{"formula": "S1 Se1 Si1", "sg": "#156", "case": "freestanding sheet, number of layers: 4", "xc": "HSE03", "calculated minimum vertical band gap [eV]": 1.353}
{"formula": "ordered Sc0.6In0.2Al0.2N(0 1 0) surface", "sg": "#44", "case": "9.0 Å slab", "xc": "PBEsol", "calculated minimum vertical band gap [eV]": 0.883}
{"formula": "Al1 F4 Li1", "case": "film with its surfaces parallel to the (110) planes, about 9 Å thick, with bromine in place of the outermost fluorine", "xc": "HSE06@PBE", "calculated minimum vertical band gap [eV]": 5.868}
{"formula": "tetragonal zircon BiVO4", "sg": "I41/amd", "xc": "HSE06", "calculated minimum vertical band gap [eV]": 3.822}
{"formula": "zincblende BP(1 1 0) surface", "sg": "#216", "case": "9.5 Å slab", "experiment": "BP (F-43m): smallest direct gap 4.25 eV (film, photo- and electroreflectance)", "xc": "HSE06", "calculated minimum vertical band gap [eV]": 2.344}
{"formula": "ordered Cd0.2Hg0.2Zn0.6S(11-20) surface", "sg": "#160", "case": "3.9 Å slab", "xc": "PBEsol", "calculated minimum vertical band gap [eV]": 2.138}
{"formula": "AlN", "sg": "F-43m", "case": "(110) surface, 20.1 Å film", "experiment": "AlN (F-43m): smallest direct gap 5.93 eV (film, spectroscopic ellipsometry)", "xc": "r2SCAN", "calculated minimum vertical band gap [eV]": 3.426}
{"formula": "Nb1 O5 Ta1(0 1 0) surface", "sg": "#11", "case": "7.7 Å slab", "xc": "PBE", "calculated minimum vertical band gap [eV]": 2.811}
{"formula": "CdI2-type MgBr2", "case": "freestanding sheet, 1 ML", "experiment": "bulk MgBr2 (P-3m1): band gap 8.2 eV", "xc": "LDA", "calculated minimum vertical band gap [eV]": 4.615}
{"formula": "Se1 Zn1", "sg": "#129", "experiment": "Se1 Zn1 (cubic, F-43m): band gap 2.67 eV (300 K)", "xc": "HSE06@PBE", "calculated minimum vertical band gap [eV]": 2.476}
{"formula": "Si(1 1 1) surface", "case": "15.7 Å film with H-terminated surfaces", "experiment": "bulk Si (Fd-3m): smallest direct gap 3.45 eV (low temperature)", "xc": "HSE06", "calculated minimum vertical band gap [eV]": 2.386}
{"formula": "β-ZrI2", "case": "freestanding sheet, 1 ML", "experiment": "bulk ZrI2 (β (WTe2 type), Pmn21): band gap 0.1 eV (approximate, electrical)", "xc": "GLLB-SC", "calculated minimum vertical band gap [eV]": 0.947}
{"formula": "hexagonal CdTe", "sg": "#186", "experiment": "CdTe (P63mc): band gap 1.47 eV (film, UV-Vis absorption)", "xc": "revPBE+D3(BJ)", "calculated minimum vertical band gap [eV]": 1.002}
{"formula": "rhombohedral Sb2Te3", "sg": "#166", "case": "freestanding sheet, number of layers: 2", "xc": "HSEsol", "calculated minimum vertical band gap [eV]": 0.687}
{"formula": "Lu2O3", "case": "(0001) film, about 12 Å thick, with Se for the outermost O", "xc": "LAK", "calculated minimum vertical band gap [eV]": 1.950}
{"formula": "S2 Sc2 Se1(1 0 0) surface", "sg": "#119", "case": "3.8 Å slab", "xc": "r2SCAN+D3(BJ)", "calculated minimum vertical band gap [eV]": 1.788}
{"formula": "ordered SnSe1.25S0.75", "sg": "#8", "case": "freestanding sheet, number of layers: 3", "xc": "HSE06@PBE", "calculated minimum vertical band gap [eV]": 1.512}
{"formula": "beta-GaSe", "sg": "P63/mmc", "case": "sheet, 2 layers", "experiment": "bulk GaSe (P63/mmc): smallest direct gap 1.97 eV (powder, diffuse reflectance)", "xc": "PBE+D3(BJ)", "calculated minimum vertical band gap [eV]": 1.574}
{"formula": "t-HfO2(1 0 0) surface", "case": "5.4 Å slab", "experiment": "bulk HfO2 (phase not stated): smallest direct gap 5.9 eV", "xc": "PW91", "calculated minimum vertical band gap [eV]": 2.614}
{"formula": "Ga3AsP2", "sg": "Cmc21", "case": "(100) surface, 5.8 Å film", "xc": "HSE06@PBE", "calculated minimum vertical band gap [eV]": 2.137}
{"formula": "Cd3 Mg3 S3 Se1 Te2(10-10) surface", "sg": "#157", "case": "19.5 Å slab", "xc": "PBE", "calculated minimum vertical band gap [eV]": 1.501}
{"formula": "ordered Hf0.5Zr0.5O2", "sg": "#11", "xc": "PBE", "calculated minimum vertical band gap [eV]": 4.380}
{"formula": "rhombohedral GeSe", "sg": "#160", "experiment": "GeSe (Pnma): smallest direct gap 1.15 eV (single crystal, room-temperature absorption)", "xc": "LDA", "calculated minimum vertical band gap [eV]": 0.408}
{"formula": "Bi2OS2", "sg": "P4/nmm", "experiment": "band gap 0.99 eV (tetragonal layered, CeOBiS2 type, powder, diffuse reflectance)", "xc": "r2SCAN", "remark": "doubtful: the k-points may have missed a band edge, or a crossing of bands", "calculated minimum vertical band gap [eV]": 1.179}